Calculated properties

Formula; Space group; Case; Theory; Remark; Result; measured
rhombohedral Li4 Nb1 O12 Ta3; R3; -; r2SCANh; -; static dielectric constant κ 35.2; -
tetragonal In4 Mg2 Ti1; I4/mmm; -; r2SCAN; -; cell volume per atom 22.7 Å^3/atom; -
cubic Au1 Cd1 Sn1; F-43m; -; Ziman's formula (on r2SCAN's electron-phonon coupling, with PBEsol's spin-orbit correction); -; (1/ρ)(dρ/dT) of the phonon-limited resistivity at 300 K in r2SCAN with any SOC correction 0.344 % per K; -
orthorhombic Nb2 Pd3 Se8; Pbam; -; strained cells' levels (r2SCAN, without spin-orbit coupling); -; hole deformation potential 1.7 eV; -
rhombohedral B6 Co12 Pa1; R-3m; -; r2SCAN; -; heat of formation -0.25 eV atom⁻¹; -
perovskite YbVO3; -; -; r2SCAN; -; "mass density 8.31 g/cm^3; energy above the convex hull of competing phases -47 meV atom⁻¹; cohesive energy 6.20 eV atom⁻¹"; -
trigonal Ge2 Sb2 Se5; P-3m1; -; r2SCANh; -; cell volume per atom 25.5 Å^3/atom; -
orthorhombic Pb2Sb2O7; Ima2; -; r2SCAN; -; cell volume per atom 14.1 Å^3/atom; volume = 13.93 Å³/atom (diffraction)
monoclinic O8 Te3 Zn2; C2/c; gap: HSE06, wavelength: 589, thickness: 500; r2SCAN with independent particles and HSE06's gap, at 589 nm; -; "sub-direct-gap refractive index n(589 nm) 2.03; birefringence at 589 nm (if below the direct band gap) 0.152"; -
orthorhombic Cu1 O2 Pd1; Pmmm; -; r2SCAN; -; "maximum magnetic moment on an individual atom 0.51 Bohr magnetons; volume magnetization μ0M 0.00 T; absolute spin polarisation at the Fermi level 0.00 %; FM stabilisation energy against the most favourable competing order -31.6 meV per magnetic atom"; -
orthorhombic Ca1 Mg1 Pt1; Pnma; -; r2SCAN; -; "mass density 6.64 g/cm^3; energy above the convex hull of competing phases -48 meV atom⁻¹; cohesive energy 4.03 eV atom⁻¹; electronic density of states at the Fermi level N(EF) 0.34 per eV per atom"; -
tetragonal Be1 Hg1 Se2; I-42d; -; r2SCAN; -; "BTE-calculated LTC along the a axis at 300 K using r2SCAN 1.63 W/(m·K); lattice thermal cond. κ_latt ∥ b (T = 300 K, r2SCAN, Boltzmann eq.) 1.63 W/(m·K); lattice thermal conductivity along [001] at 300 K obtained by solving the BTE with r2SCAN force constants 1.43 W/(m·K); Λ at κ_cum/κL = 0.5 (r2SCAN phonon BTE, 300 K) 77.5 nm; isotope-pure κph at T = 300 K, averaged over directions (BTE, r2SCAN) 1.57 W/(m·K); τ_4ph⁻¹/τ_tot⁻¹ for heat-carrying modes (r2SCAN-BTE, T = 300 K) 24.5 %"; -
rhombohedral In1 Y4 Zn3; R-3m; -; r2SCAN; -; "mass density 5.84 g/cm^3; energy above the convex hull of competing phases 17 meV atom⁻¹; cohesive energy 3.36 eV atom⁻¹; electronic density of states at the Fermi level N(EF) 0.87 per eV per atom"; -
karrooite (MgTi2O5); -; -; DD-r2SCANH; -; calculated E_gap 5.20 eV; band gap = 3.6 eV (298 K)
tetragonal Ag1 Al3 As2 Se2; P-4m2; -; HSE06 with spin-orbit coupling where it matters, over all directions; -; me* 0.17 m_e; -
wurtzite-stannite Ag2HgSnSe4; -; -; HSE06+D3; -; heat of formation -0.28 eV atom⁻¹; -
orthorhombic Ca3 Cd1 O4; Cmmm; -; r2SCANh; -; "optical permittivity ε_opt 3.71; lowest optical phonon frequency at Γ 112 cm⁻¹; max. Gamma-point phonon frequency (incl. LO/TO splitting) 562 cm⁻¹"; -
orthorhombic La2 O5 Sr2; Cmcm; -; an independent-particle absorption spectrum (r2SCAN, shifted to HSE06's gap); by direct transitions alone, 0.40 eV above the indirect gap; optical absorption edge taken at α = 1 μm⁻¹ 4.88 eV; -
Ga4SnO8; C2/m; -; r2SCANh; -; static dielectric constant κ 9.4; -
orthorhombic Al1 Co5 Sc12; Immm; -; r2SCAN; -; "maximum magnetic moment on an individual atom 1.20 Bohr magnetons; volume magnetization μ0M 0.00 T; absolute spin polarisation at the Fermi level 0.00 %"; -
hexagonal La3 Rh1 S7 Zn1; P6_3; -; r2SCAN; -; "modulus of rigidity 29 GPa; Young's modulus of elasticity 75 GPa"; -
rhombohedral Fe3 Ge2; R-3m; -; r2SCAN; -; magnetic moment 0.00 μB per atom; Fe1.5Ge (alloy, Ni2In type, P63/mmc): saturation moment per atom = 0.84 μB
rhombohedral Ba1 Ga1; R-3m; -; PBEsol; -; "electron-phonon resistivity at 300 K along the direction of highest conductivity 75.79 μΩ·cm; electrical resistivity anisotropy ratio (max/min) 1.33; resistivity due to phonon scattering at 77 K, calculated with Ziman's formula 20.85 μΩ·cm; temperature coefficient of the phonon-limited resistivity at 300 K 0.340 % per K; electron mean free time in the Drude model at 300 K 19.2 fs; PBEsol plasma energy 1.68 eV"; -
orthorhombic Dy1 Ge1 Mn1; Pnma; -; r2SCAN; 4f moments left out; "maximum magnetic moment on an individual atom 3.78 Bohr magnetons; volume magnetization μ0M 0.00 T; absolute spin polarisation at the Fermi level 0.00 %; FM stabilisation energy against the most favourable competing order -80 meV per magnetic atom"; -